Within HSE06 hybrid DFT, Pb3SnS4 in Amm2 is found to have a calculated band gap of 1.3 eV. AgCu3Rh in Cm was studied in r2SCAN meta-GGA, where its calculated band gap equals 0.0 eV. Within OFR2, As2Mg2PSbSi2 in C2 is found to have an energy of formation of -0.3 eV per atom. Within r2SCAN meta-GGA, SnGeSi in P-3m1 (+4.5% biaxial strain in the (0001) plane) is found to have a density of states within about 0.2 eV of the Fermi level of 0.056 states/eV per atom, an energy relative to the unstrained cell of 43.04 meV/atom and a mean in-plane stress, positive in tension of 5.591 GPa. Pb2Zn2STe3 in Pm was studied in r2SCAN meta-GGA, where its mean distance from the Pb site to its 4 nearest neighbours equals 3.147 Å. PtPdNi2Si2 in P4mm was studied in HSE06 hybrid DFT (remark: without LO-TO splitting), where its top optical phonon equals 451 cm⁻¹. Ba3La4S9 in R3 was studied in AM05 (remark: doubtful), where its hole mass (harmonic mean over directions) equals 2.177 m_e. Within vdW-DF, ScInBiO2 in I4mm is found to have a density of states within about 0.2 eV of the Fermi level of 0.227 states/eV per atom. Within HSE06 hybrid DFT, chalcopyrite AlLiTe2 is found to have a volume of 30 Å³ per atom. Within r2SCAN meta-GGA, BiGa2Rh4SbV4 in I-4 is found to have a volume of 17 Å³ per atom. Within r2SCAN meta-GGA, MgTe2Zn in P-4m2 (biaxially strained by -2.25% in the (001) plane) (remark: without LO-TO splitting) is found to have a top optical phonon of 313 cm⁻¹. Within HSE06 hybrid DFT, AuO6ScSr2 in Fm-3m is found to have a volume of 13 Å³ per atom. Within r2SCAN meta-GGA, BaI6Rb2Sn in R3 (remark: doubtful) is found to have a hole mass (harmonic mean over directions) of 1.192 m_e. HgO6Sn2Zn in R3 (cell parameters taken from ZnHgPb2O6) was studied in r2SCAN meta-GGA, where its lowest optical phonon at the zone centre (negative if imaginary) equals 50.40 cm⁻¹. Within r2SCAN+rVV10, SZn in P3m1 (biaxially strained by +2% in the (11-20) plane) is found to have an energy relative to the unstrained cell of 6.985 meV/atom and a mean in-plane stress, positive in tension of 2.871 GPa. Within GGA-PBEsol, NaBiSSe in R3m is found to have a lowest optical phonon at the zone centre (negative if imaginary) of 83.00 cm⁻¹, a mean electronic relative permittivity of 9.653, a mean lattice thermal conductivity at 300 K of 1.561 W/(m K), a lattice thermal conductivity across the c axis at 300 K of 1.913 W/(m K), a lattice thermal conductivity along the c axis at 300 K of 0.857 W/(m K) and a mean lattice thermal conductivity at 300 K with a single isotope of each element of 1.564 W/(m K). Within r2SCAN meta-GGA, Sn5Se4Te in R-3m is found to have a lowest optical phonon at the zone centre (negative if imaginary) of -53.34 cm⁻¹. S3SeSi2 in P2_1 was studied in SCAN+rVV10, where its volume equals 24 Å³ per atom. Within DD-RSH-CAM, Be3HgTe4 in P-43m is found to have a calculated band gap of 2.0 eV. Ag3SSe3Ta in R3m was studied in r2SCAN+D3(BJ)-ATM, where its lowest optical phonon at the zone centre (negative if imaginary) equals 33.95 cm⁻¹, its mean electronic relative permittivity equals 5.000, its long-wavelength refractive index (mean over directions) equals 2.236 and its birefringence (extraordinary less ordinary index) equals 0.027. Al2O3 in R-3 was studied in sX-LDA, where its calculated smallest direct gap equals 7.634 eV. Measurements on Al2O3 (R-3c) find a band gap of 8.8 eV. Within GGA-PBEsol, MoO6Ra2Y in Fm-3m (biaxially strained by +0.75% in the (001) plane) is found to have a density of states within about 0.2 eV of the Fermi level of 0.355 states/eV per atom, an energy relative to the unstrained cell of 1.666 meV/atom and a mean in-plane stress, positive in tension of 2.314 GPa. Within r2SCAN meta-GGA, Sn5GeSi3C in Cm (at 1.5 GPa) is found to have a density of states within about 0.2 eV of the Fermi level of 0.047 states/eV per atom. MoO6W in P-1 was studied in GGA-PBEsol, where its density equals 5.793 g/cm³, its mean distance to the nearest neighbour equals 1.777 Å, its lattice constant a equals 5.231 Å, its lattice constant b equals 5.298 Å, its lattice constant c equals 7.774 Å and its mean distance from W to its 6 nearest neighbours equals 1.932 Å. Within mBEEF, AuCa2N in R3m is found to have a volume of 21 Å³ per atom. When AuCa2N (Cmcm) is measured, the volume is 19.89 Å³/atom (diffraction). Within PET-OMat-S (machine-learned potential), AsIn4N2P in P3m1 is found to have a lowest optical phonon at the zone centre (negative if imaginary) of 36.37 cm⁻¹. Within GGA-PBEsol, GaMgSnY in Pmmm is found to have a density of states within about 0.2 eV of the Fermi level of 0.409 states/eV per atom, a mean Fermi velocity of 6.886 10⁵ m/s, a shear modulus (Hill average) of 37.36 GPa, a Young's modulus (Hill average) of 93.52 GPa, a Drude plasma energy (mean over directions) of 5.782 eV and a resistivity times mean free path, ρλ (mean over directions) of 12.98 10⁻¹⁶ Ω m². Within GGA-PBEsol, HfHgSe2 in R-3m (on the lattice of HfHgS2) is found to have a density of states within about 0.2 eV of the Fermi level of 0.176 states/eV per atom and a mean Fermi velocity of 3.688 10⁵ m/s. Within PET-OMat-S (machine-learned potential), In2N3Sc in Immm is found to have a volume of 13 Å³ per atom. Within PET-OMAD-S (machine-learned potential), C2NbTa2 in R-3m is found to have a bulk modulus of 242 GPa. KNa2RbSSe in Imm2 was studied in ωB97X, where its calculated band gap equals 7.5 eV. CoRu3 in C2/m was studied in GGA-PBEsol, where its density of states within about 0.2 eV of the Fermi level equals 1.137 states/eV per atom and its mean Fermi velocity equals 4.444 10⁵ m/s.